DFT results

As measured, PbF2 (Fm-3m) has a band gap of 5.84 eV (298 K, reflectance). Calculations on monoclinic plumbous fluoride (C2/m) with DFT (PBE) yield a calculated band gap of 3.54 eV.
With DFT (r2SCAN), we obtain for hexagonal Na2PdGe (P63/mmc) a calculated band gap of 0.00 eV.